Calculated properties

Ti$_{3}$Pt$_{3}$Ge$_{2}$Si (No. 44), +1.6% biaxial strain in the (001) plane by HSE06 → calculated minimum direct energy gap 1.753 eV
KScBi2O6 (R3) by HSE06 → calculated band-gap energy 1.54 eV
SrIn2O4 (R-3m) by HSE06+D3 → volume 15.7 Å³ per atom; vs observed: SrIn2O4 (Pnma): volume = 13.10 Å³/atom (diffraction)
HgAt (Fm-3m) by PBEsol → volume 33.8 Å³ per atom
CSe$_{2}$ (No. 205), at 1 GPa by GLLB-SC → calculated band-gap energy 3.31 eV
CdZn$_{3}$S$_{3}$Se (No. 25) by LDA → direction-averaged hole mass m$_{h}$ (harmonic mean) 0.327 m_e
AlB2-type WB$_{2}$ by PET-OMat-S (machine-learned potential) → volume 8.9 Å³ per atom; vs observed: volume = 8.03 Å³/atom (diffraction)
MgCoIrSn intermetallic (No. 216), on the lattice of MgRuIrSn by rSCAN → total magnetic moment per atom 0.28 μB/atom
Sr$_{2}$CaNAs (No. 123) by PET-OMat-S (machine-learned potential) → volume 25.2 Å³ per atom
copper tin silicide Cu$_{5}$SnSi (No. 123), -1% uniaxial strain along [110] by PET-OMat-S (machine-learned potential) → volume 14.3 Å³ per atom
Sr$_{2}$Ca$_{2}$Sb$_{2}$S (No. 139), on the lattice of Sr2Ca2Sb2Se by TPSSh → calculated minimum direct energy gap 1.628 eV
RbScGaF7 (Amm2) by HSE06 → calculated band-gap energy 7.29 eV
Sn$_{3}$Ge$_{5}$S$_{8}$ (No. 8), Cm order with 12% unlike pairs by HSE06 (remark: doubtful: it includes the strain energy of another functional's geometry) → total energy with respect to the Cm configuration with 25% unlike-atom pairs -2.671 meV per atom
C$_{10}$H$_{8}$N$_{2}$ (No. 14) by r2SCAN+D3(BJ) → a-axis length 3.866 Å, cell length b 9.193 Å, unit cell dimension c 11.43 Å, theoretical density 1.278 g/cm³, average nearest-neighbor distance ⟨d$_{NN}$⟩ 1.163 Å, ∠(a, c) of the conventional cell 91.54 °; vs observed: a = 3.975, b = 9.263, c = 11.591 Å (100 K, diffraction, on the paper's own axes)
InTaNi$_{2}$ intermetallic (No. 123) by AM05 → E$_{f}$ -0.20 eV/atom
Hf2Co3Ni4 (C2/m), -2.4% biaxial strain in the (010) plane, other dimensions held by r2SCAN → average nearest-neighbor distance ⟨d$_{NN}$⟩ 2.376 Å, minimum distance from Ni to its nearest neighbors 2.327 Å, maximum first-shell Ni–neighbour separation r$_{max}$ 2.744 Å
MnFe$_{3}$ intermetallic (No. 123) by MEAM (force field) → volume 11.8 Å³ per atom
titanium telluride Ti$_{7}$Te (No. 225) by HSE06 → mean density of states in a window of roughly ±0.2 eV centred on E$_{F}$ 0.931 states/eV per atom
CaWMnP2 (I-4m2, no. 119) by MVS → total magnetic moment per atom 0.62 μB/atom
Ti5Pt4Au (P4/mmm) by PBEsol → mean density of states in a window of roughly ±0.2 eV centred on E$_{F}$ 1.087 states/eV per atom, G$_{VRH}$ 84.64 GPa, VRH-averaged elastic modulus E 223.3 GPa, single-crystal elastic constant C11 313.8 GPa, single-crystal elastic constant C12 133.4 GPa, single-crystal elastic constant C13 156.5 GPa
ruthenium oxide RuO$_{2}$ (No. 136), +1% biaxial strain in the (110) plane by HSE06 → mean density of states in a window of roughly ±0.2 eV centred on E$_{F}$ 0.181 states/eV per atom
NbSe$_{2}$Cl$_{2}$, two-dimensional (2D) nanosheet by HLE17 → electron effective mass 1.36 m_e
C$_{2}$H$_{8}$MgN$_{2}$O$_{4}$Te$_{2}$ (No. 14), at 8 GPa by r2SCAN+D3(BJ) (remark: doubtful) → electron effective mass 1.42 m_e
barium iron platinum oxide BaFePtO$_{6}$ (No. 163), spins ferromagnetic by PBEsol → total magnetic moment per atom 0.24 μB/atom